Calculated properties

SrCu7O12 (Im-3), point defect N_O, 1 out of 24; SevenNet-0 (machine-learned potential); substitution energy 3.45 eV
gadolinium pyrogermanate (C2/m); SevenNet-0 (machine-learned potential) (remark: without LO-TO splitting); highest zone-center phonon 892 cm⁻¹
CsCuC2 (P4_2/mmc), point defect V_C[0], 32-atom supercell; r²SCAN+D3(BJ)-ATM; net spin moment of the cell 2 μB
W2Si14GeC15 (Cm); SCAN+rVV10; density of states within about 0.4 eV of the Fermi level 0.153 states/eV per atom
SrRhAs (P6_3/mmc), point defect Ba_Sr, 1 out of 8; HISS (remark: doubtful: the cells may differ in a second way, such as a distortion that only some of them made, so their differences needn't come from the stated change); density of states within about 0.4 eV of the Fermi level 0.479 states/eV per atom
La2Pd3AlSi4 (P-4m2), neutral Si vacancy (site 1 of 3), 40-atom cell; DFT (r2SCAN); density of states within about 0.4 eV of the Fermi level 0.358 states/eV per atom
wurtzite beryllia; MS2; volume 6.8 Å³ per atom; vs experimental value: volume = 6.90 Å³/atom (diffraction)
SrTiF6, (110) film, about 9 Å thick (on the ordered crystal's own axes), with Br for the outermost F; DFT (PBEsol); magnetic moment 0.03 μB per atom
Ni8Ga2Sb (C2/m), (001) surface, thickness t = 16.4 Å; HSEsol; work function 4.52 eV
Heusler VNi2Al, point defect Cu_Ni, 1 out of 16; DFT (r2SCAN); substitution energy 0.59 eV
Cd3ZnS3Te (Cm), (010) surface, thickness t = 6.2 Å; hybrid DFT (HSE06); mean distance to the nearest neighbour 2.445 Å; distance between the film's outermost nuclei 4.958 Å; shortest distance between two atoms 2.268 Å
Ti2Fe (I4/mmm); DFT (PBEsol); volume 13.7 Å³ per atom
MoCuAl4 (P4/mmm), (101) surface, thickness t = 10.1 Å; DFT (PBEsol); density of states within about 0.2 eV of the Fermi level 0.655 states/eV per atom
sodium scandium diphosphate (C2); MACE-MPA-0 (machine-learned potential); highest zone-centre vibration of the computed cell 1035 cm⁻¹
L10 AuCu (P4/mmm), Ag substituting for Au, 1 in 16; DFT (PBEsol); density of states within about 0.4 eV of the Fermi level 0.278 states/eV per atom
In8SiGe3O4 (C2); DFT (r2SCAN) (remark: doubtful: the average over energy may be far from the value at the Fermi level itself, and can even change the other way); density of states within about 0.4 eV of the Fermi level 0.123 states/eV per atom
InAl4As2Sb3 (Cm); hybrid DFT (HSE06); formation energy -0.37 eV per atom
mercuric selenide (Pnma), 2D sheet, 2 layers thick; rVV10; calculated band gap 0.48 eV; vs experimental value: bulk HgSe (F-43m): band gap = 0.0 eV (zero-gap material)
AsSeCl (C2/m), 2D sheet, 2 layers thick; DFT (r2SCAN); hole mass (harmonic mean over directions) 0.732 m_e
Pb2AlTaO6 (R-3); DD-r²SCANH; calculated widest gap near the Fermi level 4.284 eV; calculated gap between filled and empty levels 4.284 eV
TaWMo3S10 (Cm), 2D sheet, 1 layer thick; PET-OMat-S (machine-learned potential) (remark: doubtful: it includes the strain energy of another functional's geometry); formation energy -0.92 eV per atom
VNi (P4/nmm); MVS; density of states within about 0.2 eV of the Fermi level 0.742 states/eV per atom; mean Fermi velocity 3.048 10⁵ m/s
Ni2AuSn4 (C2/m); DFT (r2SCAN); volume 19.7 Å³ per atom
Mg15Sc (P-6m2); DFT (r2SCAN); density of states within about 0.4 eV of the Fermi level 0.458 states/eV per atom